DFT results

Mg2CdZn3S6 in Cm, #8, neutral S vacancy defect (Vac_{S}) (next to 3 Mg and 1 Zn), 48-atom simulation cell | r²SCAN+D4 | calculated largest energy gap near the Fermi level: 2.419 eV | calculated ε(lowest unoccupied) − ε(highest occupied): 2.419 eV
Ta5Te2, Nb on the Ta site (Nb_{Ta}) (next to 13 Ta and 1 Te) in a sheet, 1-in-20 replacement | GGA-PBEsol | electronic density of states near the Fermi level (within about 0.4 eV): 0.716 states/eV per atom
Mn6ZnGeN2 in P4/mmm, #123, Co on the Zn site (Co_{Zn}), 1-in-4 replacement | PBEsol+DMFT | largest paramagnetic-state d-shell local moment at long times: 3.180 μB | instantaneous d-shell moment (maximum over sites): 3.429 μB
PdAu2 (10-11) in R-3m, #166, film thickness 13.5 Å | GGA-PBEsol | WF: 5.20 eV
SnSe in I4/mmm | r²SCAN | V/N: 29.7 Å^3/atom; vs experiment: SnSe (Fm-3m): volume = 27.27 Å³/atom (diffraction)
Pb5Se3Te2 in Immm, (010) surface, 6.3 Å film | r²SCAN | ionisation energy: 4.49 eV
Y4Au3Zn (110) in P4/mmm, #123, film thickness 5.0 Å | vdW-DF-cx (remark: doubtful: it includes the strain energy of another functional's geometry) | surface energy σ: 1.47 J m-2
Hf4CN2 in I-4m2, #119, B on the N site (B_{N}) (site 1 of 2), 1-in-10 replacement | rev-vdW-DF2 | electronic density of states near the Fermi level (within about 0.4 eV): 0.468 states/eV per atom